Simulation summary

We ran HSE06 on chalcopyrite zinc germanium arsenide and found that its computed smallest valence-to-conduction band separation at the same k-point is 1.04 eV. When it is measured, the band gap is 1.15 eV.

When the Al$_{2}$Fe$_{3}$Si$_{3}$(10-1) surface in P-1 (spin-unpolarized) is calculated with r2SCAN, the γ$_{surf}$ is 2.0 J/m².

We ran r2SCAN on MnTi3Se6 in R-3 and found that its bulk modulus is 51 GPa.

When AsGeSe in Pnna is calculated with HSE06, the computed energy gap is 2.3 eV.

When O$_{6}$ScV$_{2}$ in P-1 is calculated with r²SCAN+U, the D$_{calc}$ is 4.00 g/cm3 and the formation energy with respect to competing phases is 59 meV/atom.

We ran r2SCAN on the Co$_{3}$Sn$_{2}$Ti$_{2}$(01-15) surface in R3m and found that its γ$_{surf}$ is 1.9 J/m².

When KNaO$_{4}$S in P3m1 is calculated with HSE06, the computed smallest valence-to-conduction band separation at the same k-point is 7.13 eV.

We ran HSE06 on Mn$_{2}$O$_{6}$SbV in Pnma and found that its decrease in HSE06 E$_{g}$ on switching to the FM configuration is 0.33 eV and its HSE06 band gap in the ferromagnetic state is 2.97 eV.

When Cu2CdSiSeS3 in Cm is calculated with r2SCAN, the shear modulus G is 30 GPa and the elastic modulus is 79 GPa.

When magnesium iron hydride (Mg$_{2}$FeH$_{6}$) in Fm-3m is calculated with the RPA on a reaction (on r²SCAN's orbitals), the RPA H$_{2}$ release energy is 0.85 eV per molecule.

We ran r²SCAN+U on Ca$_{2}$O$_{3}$V in P-3m1 and found that its magnetic moment is 0.0 μB/atom.

When monocalcium aluminate (CaAl$_{2}$O$_{4}$) in P2$_{1}$/m is calculated with HSE06, the computed energy gap is 6.9 eV.

When fluorite-type PtAl2 in Fm-3m is calculated with r2SCAN, the atomic volume is 17 Å³ per atom. In the lab, it shows a volume of 17.20 Å³/atom (diffraction).

When the B$_{6}$Fe$_{5}$(111) surface in Cmmm is calculated with r2SCAN, the work function is 5.0 eV.

We ran derived from AFQMC on cohesion (with the RPA's size correction) on N$_{3}$NaSi$_{2}$ in Cmc2$_{1}$ and found that its cohesive energy gain due to electron correlation is 2.04 eV per atom.

We ran r2SCAN on GdFeSb3 in Pbcm and found that its magnetic moment is 0.0 μB/atom.